DFT results

BaSrMgAsP [Cmc2₁] was studied in r2SCAN+rVV10, where its electron density of states mass equals 0.62 m_e, its effective density of conduction states at 300 K equals 1.2e+19 per cm³, its distance to the next conduction band equals 0.55 eV, its hole mass equals 0.72 m_e, its hole density of states mass equals 0.93 m_e and its effective density of valence states at 300 K equals 2.2e+19 per cm³.
the potassium sodium manganese chloride KNa₂MnCl₆ [P1] was studied in r2SCAN+U+rVV10, where its electron density of states mass equals 7.8 m_e, its effective density of conduction states at 300 K equals 5.5e+20 per cm³, its distance to the next conduction band of its spin equals 4.62 eV, its distance to the conduction bottom of the other spin equals 2.70 eV, its hole mass equals 15 m_e and its hole density of states mass equals 10 m_e.
Within r2SCAN meta-GGA, the iron molybdenum sulfide FeMo₂S₄ [C2/c] is found to have an electron density of states mass of 4.0 m_e, an effective density of conduction states at 300 K of 2e+20 per cm³, a distance to the next conduction band of its spin of 0.00 eV, a hole mass of 1.6 m_e, a hole density of states mass of 1.6 m_e and an effective density of valence states at 300 K of 5.2e+19 per cm³.
the rubidium silver plutonium chloride RbAgPuCl₅ [C2/c] was studied in r2SCAN+rVV10, where its electron density of states mass equals 13 m_e, its effective density of conduction states at 300 K equals 1.2e+21 per cm³, its distance to the next conduction band of its spin equals 0.00 eV, its distance to the conduction bottom of the other spin equals 1.60 eV, its hole density of states mass equals 24 m_e and its effective density of valence states at 300 K equals 2.9e+21 per cm³.
Within r2SCAN meta-GGA, LiSc(CN₂)₂ [Pbcn] is found to have an electron density of states mass of 4.6 m_e, an effective density of conduction states at 300 K of 2.5e+20 per cm³, a distance to the next conduction band of 0.00 eV, a hole mass of 1.3 m_e, a hole density of states mass of 2.0 m_e and an effective density of valence states at 300 K of 6.9e+19 per cm³.
Within r2SCAN meta-GGA, Na₂Li(NH₂)₃ [P4₂/m] is found to have an electron density of states mass of 0.47 m_e, an effective density of conduction states at 300 K of 8.2e+18 per cm³, a distance to the next conduction band of 1.28 eV, a hole mass of 8.9 m_e, a hole density of states mass of 9.9 m_e and an effective density of valence states at 300 K of 7.8e+20 per cm³.
the lithium actinium copper oxide LiAc₄CuO₈ [Cmmm] was studied in r2SCAN meta-GGA, where its electron density of states mass equals 3.1 m_e, its effective density of conduction states at 300 K equals 1.3e+20 per cm³, its distance to the next conduction band equals 4.23 eV, its hole mass equals 1.9 m_e, its hole density of states mass equals 4.0 m_e and its effective density of valence states at 300 K equals 2e+20 per cm³.
the potassium lead arsenide K₅Pb₃As₃ [Pnma] was studied in r2SCAN+rVV10, where its electron density of states mass equals 1.5 m_e, its effective density of conduction states at 300 K equals 4.4e+19 per cm³, its distance to the next conduction band equals 0.00 eV, its hole mass equals 0.43 m_e, its hole density of states mass equals 0.84 m_e and its effective density of valence states at 300 K equals 1.9e+19 per cm³.
When GeS (orthorhombic layered, Pnma) is measured, the hole mass is 2.44 m_e (along c, 77 K, ARPES). Within r2SCAN+rVV10, germanium monosulfide (GeS) [P6₃mc] is found to have an electron density of states mass of 1.5 m_e, an effective density of conduction states at 300 K of 4.6e+19 per cm³, a distance to the next conduction band of 1.23 eV, a hole mass of 0.51 m_e, a hole density of states mass of 1.4 m_e and an effective density of valence states at 300 K of 4.3e+19 per cm³.
CsZnTiCl6 [C2] was studied in r2SCAN+U+rVV10, where its electron density of states mass equals 18 m_e, its effective density of conduction states at 300 K equals 1.9e+21 per cm³, its distance to the next conduction band of its spin equals 0.08 eV, its hole density of states mass equals 19 m_e, its effective density of valence states at 300 K equals 2e+21 per cm³ and its distance to the next valence band of its spin equals 1.52 eV.
Within r2SCAN meta-GGA, potassium yttrium borohydride (KY(BH₄)₄) [Cmcm] is found to have an electron density of states mass of 2.7 m_e, an effective density of conduction states at 300 K of 1.1e+20 per cm³, a distance to the next conduction band of 0.00 eV, a hole mass of 5.0 m_e, a hole density of states mass of 4.4 m_e and an effective density of valence states at 300 K of 2.3e+20 per cm³.
Within r2SCAN+U, K3CrW2O9 [P-3m1] is found to have an electron density of states mass of 3.0 m_e, an effective density of conduction states at 300 K of 1.3e+20 per cm³, a distance to the next conduction band of its spin of 0.07 eV, a hole mass of 3.1 m_e, a hole density of states mass of 6.1 m_e and an effective density of valence states at 300 K of 3.8e+20 per cm³.
Within r2SCAN+rVV10, the potassium dysprosium thulium sulfide K₂DyTmS₄ [P2/m] is found to have an electron density of states mass of 1.2 m_e, an effective density of conduction states at 300 K of 3.2e+19 per cm³, a distance to the next conduction band of 0.01 eV, a hole mass of 0.85 m_e, a hole density of states mass of 1.6 m_e and an effective density of valence states at 300 K of 5.3e+19 per cm³.
C₆H₁₁N₂O₄P [C222₁] was studied in r2SCAN+rVV10, where its electron density of states mass equals 4.7 m_e, its effective density of conduction states at 300 K equals 2.6e+20 per cm³, its distance to the next conduction band equals 0.00 eV, its hole mass equals 14 m_e, its hole density of states mass equals 19 m_e and its effective density of valence states at 300 K equals 2.1e+21 per cm³.
RbY(TeO₃)₂ [Pnma] was studied in r2SCAN meta-GGA, where its electron density of states mass equals 1.9 m_e, its effective density of conduction states at 300 K equals 6.4e+19 per cm³, its distance to the next conduction band equals 0.03 eV, its hole mass equals 1.8 m_e, its hole density of states mass equals 2.1 m_e and its effective density of valence states at 300 K equals 7.5e+19 per cm³.
CaHfGeO5 [C2/c] was studied in r2SCAN meta-GGA, where its electron density of states mass equals 0.46 m_e, its effective density of conduction states at 300 K equals 7.7e+18 per cm³, its distance to the next conduction band equals 0.85 eV, its hole mass equals 1.3 m_e, its hole density of states mass equals 3.7 m_e and its effective density of valence states at 300 K equals 1.8e+20 per cm³.
Within r2SCAN meta-GGA, K3TlAc2O6 [C2/m] is found to have an electron density of states mass of 0.53 m_e, an effective density of conduction states at 300 K of 9.7e+18 per cm³, a distance to the next conduction band of 3.29 eV, a hole mass of 3.9 m_e, a hole density of states mass of 8.4 m_e and an effective density of valence states at 300 K of 6.1e+20 per cm³.
Within r2SCAN meta-GGA, the technetium aluminum silicide TcAlSi [P4/nmm] is found to have an electron density of states mass of 1.7 m_e, an effective density of conduction states at 300 K of 5.5e+19 per cm³, a distance to the next conduction band of 1.64 eV, a hole mass of 0.57 m_e, a hole density of states mass of 1.4 m_e and an effective density of valence states at 300 K of 4.2e+19 per cm³.
CsCu2IBrCl [P21/m] was studied in r2SCAN+rVV10, where its electron density of states mass equals 0.39 m_e, its effective density of conduction states at 300 K equals 6.1e+18 per cm³, its distance to the next conduction band equals 0.88 eV, its hole mass equals 2.4 m_e, its hole density of states mass equals 3.1 m_e and its effective density of valence states at 300 K equals 1.4e+20 per cm³.
Within r2SCAN meta-GGA, FrZnGaF6 [Imma] is found to have an electron density of states mass of 0.44 m_e, an effective density of conduction states at 300 K of 7.4e+18 per cm³, a distance to the next conduction band of 3.63 eV, a hole mass of 2.2 m_e, a hole density of states mass of 2.7 m_e and an effective density of valence states at 300 K of 1.1e+20 per cm³.
Within r2SCAN meta-GGA, the lanthanum iridium selenide LaIrSe₃ [Pnma] is found to have an electron density of states mass of 0.74 m_e, an effective density of conduction states at 300 K of 1.6e+19 per cm³, a distance to the next conduction band of 0.17 eV, a hole mass of 0.99 m_e, a hole density of states mass of 2.2 m_e and an effective density of valence states at 300 K of 8e+19 per cm³.
potassium manganese fluoride (KMnF₃) [Imma] was studied in r2SCAN+U, where its electron density of states mass equals 0.52 m_e, its effective density of conduction states at 300 K equals 9.5e+18 per cm³, its distance to the next conduction band of its spin equals 1.52 eV, its hole mass equals 12 m_e, its hole density of states mass equals 29 m_e and its effective density of valence states at 300 K equals 3.9e+21 per cm³.
MgIn2VO6 [P1] was studied in r2SCAN+U, where its electron density of states mass equals 1.6 m_e, its effective density of conduction states at 300 K equals 4.9e+19 per cm³, its distance to the next conduction band of its spin equals 0.32 eV, its distance to the conduction bottom of the other spin equals 0.75 eV, its hole mass equals 4.8 m_e and its hole density of states mass equals 4.8 m_e.
Within r2SCAN+rVV10, ordered RbI₀.₇₅Br₀.₂₅ [Cmmm] is found to have an electron density of states mass of 0.35 m_e, an effective density of conduction states at 300 K of 5.2e+18 per cm³, a distance to the next conduction band of 0.71 eV, a hole mass of 3.8 m_e, a hole density of states mass of 4.0 m_e and an effective density of valence states at 300 K of 2e+20 per cm³.